According to MS2, tetragonal CoF$_{2}$ [P4$_{2}$/mnm] has an E$_{form}$ of -2.0 eV atom⁻¹. Experiment gives it a formation enthalpy of -692 kJ/mol, or -2.391 eV/atom (single crystal, 298 K).

According to LDA, tetragonal Ag$_{2}$Gd [I4/mmm] has an E$_{form}$ of -0.3 eV atom⁻¹.

At the GGA-PBE level, CsCl-type AlSc shows an E$_{form}$ of -0.5 eV atom⁻¹.

According to GGA-PBEsol, rhombohedral AgBiP$_{2}$Se$_{6}$ [R$\bar{3}$] has an E$_{form}$ of -0.2 eV atom⁻¹.

According to RPA, orthorhombic GdNi [Cmcm] (using the r²SCAN-relaxed structure) has an E$_{form}$ of -0.4 eV atom⁻¹. In experiments on it, the formation enthalpy is -60 kJ/mol (by direct synthesis calorimetry).

According to LAK, beta-pyrochlore O$_{6}$Os$_{2}$Rb has an E$_{form}$ of -1.4 eV atom⁻¹.

At the RPBE level, rock-salt RbH [Fm-3m] shows an E$_{form}$ of -0.1 eV atom⁻¹. Measurements on it find a formation enthalpy of -52.3 kJ/mol (single crystal, 298 K).

At the r2SCANh level, orthorhombic Bi$_{2}$Pb$_{3}$S$_{6}$ [Cmcm] (remark: it relaxed far from the starting structure) shows an E$_{form}$ of -0.5 eV atom⁻¹.

At the r2SCANh level, scheelite-type O$_{4}$PbW shows an E$_{form}$ of -2.0 eV atom⁻¹. Experimentally, O4PbW (I41/a) has a formation enthalpy of -1121 kJ/mol, or -1.936 eV/atom (tetragonal).

According to GGA-PBEsol, CdI2-type Cl$_{2}$Ti [P$\bar{3}$m1] has an E$_{form}$ of -1.6 eV atom⁻¹. Measurements on Cl2Ti (P-3m1) find a formation enthalpy of -1.775 eV/atom (298 K).

According to r2SCAN-L, Ag7PbP3S12 [P21/c] has an E$_{form}$ of -0.3 eV atom⁻¹.

According to BLYP, brannerite-type MgO$_{6}$V$_{2}$ (remark: it relaxed far from the starting structure) has an E$_{form}$ of -2.7 eV atom⁻¹. Experiment gives it a formation enthalpy of -2200.5 kJ/mol (298 K).

At the r2SCAN+rVV10, corrected for spin-orbit coupling level, tetragonal Au$_{2}$Y [I4/mmm] shows an E$_{form}$ of -0.9 eV atom⁻¹. Measurements on it find a formation enthalpy of -253.8 kJ/mol (high-temperature direct synthesis calorimetry).

At the r2SCAN+D4 level, tetragonal Si$_{2}$Th$_{3}$ [P4/mbm] shows an E$_{form}$ of -0.7 eV atom⁻¹. Experiment gives it a formation enthalpy of -284.9 kJ/mol (tetragonal, 298 K).

At the OFR2 level, marcasite FeTe$_{2}$ [Pnnm] shows an E$_{form}$ of -0.2 eV atom⁻¹. In the lab, FeTe2 (Pnnm) shows a formation enthalpy of -17.2 kcal/mol (298 K).

At the rev-vdW-DF2 level, GdRh2 [Fd-3m] shows an E$_{form}$ of -0.7 eV atom⁻¹. As measured, GdRh2 (Fd-3m) has a formation enthalpy of -196.2 kJ/mol (powder, direct synthesis calorimetry).

According to PET-OMATPES (a learned potential that was trained on r2SCAN), at its own relaxed structure and not DFT's, tetragonal RhSn$_{2}$ [I4/mcm] has an E$_{form}$ of -0.3 eV atom⁻¹.

At the r²SCAN level, monoclinic WO3 [P21/c] shows an E$_{form}$ of -2.3 eV atom⁻¹. In experiments on it, the formation enthalpy is -2.17 eV/atom.

At the vdW-DF3-opt2 level, orthorhombic Al$_{2}$Fe$_{3}$Si$_{4}$ [Cmcm] shows an E$_{form}$ of -0.4 eV atom⁻¹.

At the revTPSS level, K2CrO4 [Pnma] shows an E$_{form}$ of -2.0 eV atom⁻¹. Measurements on K2CrO4 (Pnma) find a formation enthalpy of -1403.7 kJ/mol (298 K).

At the r2SCAN+D4 level, Bi2O2Se [I4/mmm] shows an E$_{form}$ of -1.1 eV atom⁻¹. Experiment gives it a formation enthalpy of -437.7 kJ/mol (298 K, temperature dependence of measured decomposition pressure).

According to vdW-DF3-opt2, anosovite-type N$_{5}$Ta$_{3}$ has an E$_{form}$ of -1.2 eV atom⁻¹. When it is measured, the formation enthalpy is -849.8 kJ/mol, or -1.101 eV/atom (powder, high-temperature oxide melt drop solution calorimetry).

According to MACE-MPA-0 (a learned potential that was trained on PBE), at its own relaxed structure and not DFT's, cubic NiSc [Pm$\bar{3}$m] has an E$_{form}$ of -0.5 eV atom⁻¹. In experiments on NiSc (Pm-3m), the formation enthalpy is -89.3 kJ/mol (give or take 0.024, by direct synthesis calorimetry).

According to vdW-DF2, alpha-AuTi has an E$_{form}$ of -0.4 eV atom⁻¹.